When Mg1 Y1 Zn1 in P$\bar{6}$2m, hexagonal is calculated with r2SCAN meta-GGA, the net moment is 0.0 μB per atom.
We ran r²SCAN+U on O39 Sr16 V12 in P$\bar{1}$, triclinic and found that its net moment is 0.0 μB per atom.
When CrBe8Sn4Si3P16 in I-4 is calculated with r2SCAN meta-GGA (remark: the magnetic order is undecided), the net moment is 0.1 μB per atom.
When BaW2O6 in Cmcm is calculated with r2SCAN meta-GGA, the net moment is 0.0 μB per atom.
We ran optB86b-vdW on rhombohedral holmium oxyfluoride (remark: 4f moments left out) and found that its net moment is 0.0 μB per atom.
We ran r2SCAN meta-GGA on Ho1 O6 Ra2 Ta1 in Fm$\bar{3}$m, cubic (remark: 4f moments left out) and found that its net moment is 0.0 μB per atom.
When cinnabar (HgS) in P3221 is calculated with r²SCAN+D4, the net moment is 0.0 μB per atom.
When P2 S6 Sr2 in P2$_{1}$/c, monoclinic is calculated with r2SCAN meta-GGA, the net moment is 0.0 μB per atom.
We ran r2SCAN meta-GGA on Al1 Mn1 Ni6 in P4/mmm, tetragonal and found that its net moment is 0.8 μB per atom. Measurements on Al1 Mn1 Ni6 (alloy, Pm-3m) find a saturation moment per atom of 0.4662 μB (vibrating sample magnetometer down to 4.2 K).
When In1 Nb2 Pd1 in I4/mmm, tetragonal is calculated with r2SCAN meta-GGA, the net moment is 0.0 μB per atom.
When Mg2HgZnS4 in I-4 is calculated with r2SCAN meta-GGA, the net moment is 0.0 μB per atom.
When Cu3 Si2 Sr1 in P6/mmm, hexagonal is calculated with r2SCAN meta-GGA, the net moment is 0.0 μB per atom.
When Cd1 Cu2 Se3 Sn1 Te1 in Cm, monoclinic is calculated with HSE06+D3, the net moment is 0.0 μB per atom.
When Sr2Au3Cd5 in Ibam is calculated with r2SCAN meta-GGA, the net moment is 0.0 μB per atom.
We ran r2SCAN meta-GGA on Y5Ga2Bi2 in Cmce (remark: the magnetic order is undecided) and found that its net moment is 0.1 μB per atom.
When Ca1 Lu2 Se4 in Pnma, orthorhombic is calculated with r2SCAN meta-GGA, the net moment is 0.0 μB per atom.